crystal  space group  system  theory  remark  result  lab value
Cd2Sb2O7  Fd-3m  neutral oxygen-site vacancy  DFT-r2SCAN  -  ΔM_tot per vacancy 0.00 Bohr magnetons  -
MnSn2O6  P4_2/mnm  -  DFT-HSE06  -  computed energy band gap 2.5 eV  -
Rh9Te16  P2/m  (101) surface  r2SCAN+rVV10  -  work function 5.0 eV  -
SrCuScS3  Cmcm  -  DFT-r2SCAN  -  enthalpy of formation -1.9 eV atom⁻¹  -
ordered Mg0.5625Hg0.4375O  C2/m  spin-restricted  B3LYP  -  average volume per atom 14 Å³/atom  -
Pr2CuAg (110)  P4/mmm  -  DFT-r2SCAN  -  work function 3.0 eV  -
YFeB4  Pbam  -  DFT-r2SCAN  -  enthalpy of formation -0.6 eV atom⁻¹  -
Sr3CoN3 (10-12)  P6_3/m  -  DFT-r2SCAN  -  surface energy σ 0.8 J/m²  -
ilmenite-type CuVO3  R-3  -  DFT-r2SCAN  -  ρ_calc 5.47 g/cm^3; decomposition energy ΔE_d (compound minus competing phases) -4 meV per atom; cohesive energy 5.33 eV atom⁻¹  -
La6Fe9Al5 (001)  I4/mcm  -  RPBE  -  DFT-RPBE adsorption energy E_ad of molecularly adsorbed N2 -2.72 eV  -
ullmannite-type BiIrS  -  -  DFT-r2SCAN  -  B_0 137 GPa  -
Ag3CuS2  I4_1/a  -  DFT-r2SCAN  -  minimum swap energy ΔE_swap over pairs of unlike atoms 0.33 eV  -
ZrTa3N6  P21/m  (10-2) surface  DFT-r2SCAN  -  surface energy σ 1.5 J/m²  -
RbMoSbO6  Ima2  -  DFT-HSE06  -  computed smallest valence-to-conduction band separation at the same k-point 4.04 eV; computed band gap with SOC 3.99 eV; ρ_calc 4.76 g/cm^3; decomposition energy ΔE_d (compound minus competing phases) -4 meV per atom  -
TaCoSi  Pnma  -  r2SCAN+rVV10  -  magnetization M 0.0 μB per atom  -
Cu16In7Al8SbSe16S16  P1  -  r2SCANh  -  enthalpy of formation -0.7 eV atom⁻¹  -
Ho2Ni2Si  C2/c  -  DFT-r2SCAN  -  enthalpy of formation -0.7 eV atom⁻¹  -
Sn2O3  R-3  -  DFT-HSE06  -  computed energy band gap 3.2 eV  -
Sr3TiO5  I4/mcm  -  r2SCAN+rVV10  -  average volume per atom 15 Å³/atom  -
La3HgBr3  Pm-3m  -  r2SCAN+rVV10  -  B_0 48 GPa  -
Zr4GeTe5  C2/m  -  r2SCAN+rVV10  -  average volume per atom 28 Å³/atom  -
BaTaO2N  P4/mmm  -  DFT-r2SCAN  -  ρ_calc 8.76 g/cm^3; decomposition energy ΔE_d (compound minus competing phases) 76 meV per atom; cohesive energy 6.68 eV atom⁻¹  -
Fe6Sn2Si  P-62m  -  DFT-r2SCAN  -  shear elastic modulus 19 GPa; modulus of elasticity 53 GPa  -
SrCrTeO6  P312  -  DFT-r2SCAN  -  average volume per atom 14 Å³/atom  -
La3CuN3  P4/mmm  -  DFT-r2SCAN  -  magnetization M 0.0 μB per atom  -
AgIn5Se8  P-42m  -  DFT-HSE06  -  computed energy band gap 1.2 eV  band gap = 1.1 eV (polycrystal, UV-vis absorption edge)
CaNbO4  P-1  -  HSEsol  -  computed energy band gap 4.8 eV  -
NdSc3Hf4O14  R-3m  -  DFT-r2SCAN  -  enthalpy of formation -3.6 eV atom⁻¹  -
Sc4AlN3 (10-10)  P6_3/mmc  -  DFT-r2SCAN  on (10−10), next to Al and Sc  r2SCAN dissociative adsorption energy of H2 (adjacent fragments) -0.93 eV  -
anatase TiO2  -  -  DFT-r2SCAN  -  shear elastic modulus 62 GPa; modulus of elasticity 168 GPa  TiO2 (phase not stated): Young's modulus = 290 GPa (ceramic); TiO2 (rutile, P42/mnm): shear modulus = 115 GPa
Ta6Al7  R-3m  -  DFT-r2SCAN  -  B_0 171 GPa  -
Be2Ge2AsP3  C2  -  r2SCANh  -  computed smallest valence-to-conduction band separation at the same k-point 1.90 eV; computed band gap with SOC 1.48 eV; ρ_calc 3.83 g/cm^3; decomposition energy ΔE_d (compound minus competing phases) 4 meV per atom  -